DFT results

crystal; space group; method; result; lab value
Sr₂Ta₂O₇; C2/m, no. 12; r2SCAN meta-GGA; calculated min. direct gap (incl. SOC) 5.18 eV; Sr2Ta2O7 (Cmcm): band gap 4.6 eV
Cd₃PtO₂(BO₃)₂; C2/m, no. 12; r2SCAN shifted to the HSE06 gap; "RI (long-wavelength limit) 2.04; optical dielectric constant 4.17; n(589 nm) 2.10; zero-frequency electronic birefringence Δn(0) 0.092; double refraction for 589 nm light 0.106; Abbe coefficient 22"; -
NbO2; Pbca; r2SCAN meta-GGA; formation energy -2.7 eV per atom; NbO2 (I41/a): formation enthalpy -796.2 kJ/mol, or -2.751 eV/atom (298 K)
Ca₁₀(AsO₄)₆Se; P-3, no. 147; r2SCAN meta-GGA; cell volume per atom 14 Å³ per atom; -
Ag₂Au₈Ga; C2/m, no. 12; r2SCAN meta-GGA; "unscreened plasma energy of the conduction electrons 6.66 eV; minimum principal-axis bare plasma energy ħω_p,min 6.34 eV; Q_LSP (−ε′/ε″) at 633 nm 2.3; solar absorptance α_s (opaque) 22 %; luminous transmittance of a 10 nm thick film 45 %; width of the hyperbolic frequency range 0.00 eV"; -
Sc₈As₃SeS₄; R-3m, no. 166; r2SCAN meta-GGA; "ε′(633 nm) 3.0; imaginary permittivity ε″ at 633 nm 4.2"; -
LiCa₄B₃N₆; Im-3m, no. 229; r2SCAN + spin-orbit coupling; "valence-band split-off energy 0.013 eV; valence-band spin splitting Δ_v 0.00 meV; α (VB spin splitting) 0.00 eV Å; SOC-induced conduction-band spin splitting 0.00 meV; coefficient α of the linear-in-k spin splitting in the conduction band 0.00 eV Å"; -
Ti₂RhGa; F-43m, no. 216; r2SCAN meta-GGA; "Ti 3d orbital occupancy per atom 2.9; normalized first moment of the occupied Ti 3d projected density of states about E_F -1.67 eV; Rh 4d orbital occupancy per atom 8.3; normalized first moment of the occupied Rh 4d projected density of states about E_F -2.99 eV; Ga 4s orbital occupancy per atom 1.2; normalized first moment of the occupied Ga 4s projected density of states about E_F -7.20 eV"; -
Cu₂CrSiS₄; I-42m, no. 121; r2SCAN meta-GGA; ΔE to next VB (same spin) 0.01 eV; -
half-Heusler TiRhSb; -; r2SCAN meta-GGA; calculated min. direct gap (incl. SOC) 1.81 eV; -
Sc₃InO₂; Pmmn, no. 59; r2SCAN meta-GGA; "minimum Sc–O interatomic distance 2.02 Å; minimum Sc–In interatomic distance 3.05 Å"; -
SmPoCl; P4/nmm; r2SCAN+rVV10; electron band mass 0.40 m_e; -
RaMn₂Am₂O₇; I4/mmm, no. 139; HSE06 hybrid DFT; calculated energy band gap 0.0 eV; -
TlV₅Se₈; Cm, no. 8; r2SCAN meta-GGA; electron band mass 2.60 m_e; -
In2CrF5; C2/m; r2SCAN+U+rVV10; "mean atoms-in-molecules (AIM) charge on In 0.92 e; mean atoms-in-molecules (AIM) charge on Cr 2.06 e; mean atoms-in-molecules (AIM) charge on F -0.78 e"; -
La₄AgAl; P2₁/m, no. 11; r2SCAN meta-GGA; "mean atoms-in-molecules (AIM) charge on La 0.81 e; mean atoms-in-molecules (AIM) charge on Ag -1.64 e; mean atoms-in-molecules (AIM) charge on Al -1.61 e"; -